Computed values

crystal & space group & case & experiment & method & remark & result \\
\hline
keithconnite (Pd$_{20}$Te$_{7}$) & - & Ga$_{Pd}$ (site 1 of 4), 1 out of 20 & - & r2SCAN & - & DOS within ~0.4 eV of E$_{F}$ 0.421 states/eV per atom \\
RuTaGe (11-20) surface & P-6m2, No. 187 & 4.3 Å thick film & - & r2SCAN+rVV10 & doubtful & DOS within ~0.2 eV of E$_{F}$ 0.998 states/eV per atom \\
Ge$_{8}$SSe$_{3}$Te$_{4}$ & Pm, No. 6 & - & - & r2SCAN0 & - & computed largest eigenvalue gap in the neighborhood of the Fermi level 1.475 eV; computed energy gap between occupied and unoccupied states 1.475 eV \\
Li2O & Fm-3m & - & band gap = 8.0 eV & CAM-B3LYP & - & computed largest eigenvalue gap in the neighborhood of the Fermi level 10.05 eV; computed energy gap between occupied and unoccupied states 10.05 eV \\